Simulation summary

Within DFT (r2SCAN), TaNbO4 [Pmn21] is found to have a theoretical E$_{g}$ of 0.00 eV.
Within EAM (force field), CoPd [Pm-3m] (remark: doubtful: the cell is unstable against strain in DFT) is found to have an elastic modulus C$_{11}$ of 142.2 GPa, an elastic modulus C$_{12}$ of 165.9 GPa and an elastic modulus C$_{44}$ of 88.52 GPa.
zinc blende GaN [F$\bar{4}$3m] (-2.4% biaxial strain parallel to (110)) was studied in GFN1-xTB (tight binding) (remark: without LO-TO splitting), where its highest Γ-point phonon frequency equals 440 cm⁻¹. Experiment gives unstrained GaN (F-43m) a highest zone-centre phonon of 552 cm⁻¹.
Within DFT-PBEsol, γ′-TiNi$_{3}$ (remark: without LO-TO splitting) is found to have a highest Γ-point phonon frequency of 279 cm⁻¹.